{"formula": "2H-SnS2", "sg": "P-3m1", "case": "sheet, 2 layers", "xc": "r²SCAN+D3(BJ)", "calculated bandgap energy [eV]": 1.85, "experiment": "SnS2 (P-3m1): band gap 2.27 eV (monolayer)"}
{"formula": "t-lanthanum orthoniobate", "case": "(001) surface, film thickness 5.7 Å", "xc": "PBE0@PBE", "calculated bandgap energy [eV]": 6.96, "experiment": "LaNbO4 (C2/c): optical gap 4.35 eV (from a fit that allows for excitons, at an unstated temperature, by diffuse reflectance, on a powder)"}
{"formula": "BiSbSe2Te", "sg": "R-3m, No. 166", "case": "2D slab, 2 layers thick", "xc": "PBE+D3(BJ)", "calculated bandgap energy [eV]": 0.70, "experiment": "bulk BiSbSe2Te (phase not stated): band gap 0.3 eV (single crystal, approximate, bulk gap of topological insulator)"}
{"formula": "KTaO3", "sg": "Pm-3m", "xc": "HSE06@PBE", "calculated bandgap energy [eV]": 3.89, "experiment": "band gap 3.5 eV (n-type)"}
{"formula": "α-MoB2", "sg": "P6/mmm", "xc": "r2SCAN meta-GGA", "calculated bandgap energy [eV]": 0.00, "experiment": "band gap 0 eV (hexagonal, metallic, no gap)"}
{"formula": "Zn2SiGeN4", "sg": "Pc", "xc": "PBE+D3(BJ)", "calculated bandgap energy [eV]": 2.49}
{"formula": "rock-salt lead(II) telluride", "sg": "Fm-3m, No. 225", "xc": "DFT-LDA", "calculated bandgap energy [eV]": 0.62, "experiment": "band gap 0.31 eV (direct)"}
{"formula": "TiCoNiSi2", "sg": "I-4m2", "case": "(100) surface, 3.6 Å film", "xc": "DFT-LDA", "calculated bandgap energy [eV]": 0.00}
{"formula": "ZrHf5C6", "sg": "C2/m, No. 12", "xc": "DFT (PBE)", "calculated bandgap energy [eV]": 0.00}
{"formula": "niobia", "sg": "Pmmn, No. 59", "case": "(010) surface, film thickness 19.3 Å", "xc": "BLYP", "calculated bandgap energy [eV]": 1.26, "experiment": "bulk Nb2O5 (U3O8 type): band gap 3.3 eV"}
{"formula": "ordered ZnSe0.5Te0.5", "sg": "R3m, No. 160", "case": "(11-20) surface, film thickness 4.2 Å", "xc": "HSE06@PBE", "calculated bandgap energy [eV]": 3.21, "experiment": "bulk ZnSe0.5Te0.5 (alloy, F-43m): band gap 2.3 eV"}
{"formula": "Ga3Al2P5", "sg": "R3m", "case": "(11-20) surface, 7.7 Å film", "xc": "PBE+D3", "calculated bandgap energy [eV]": 1.28}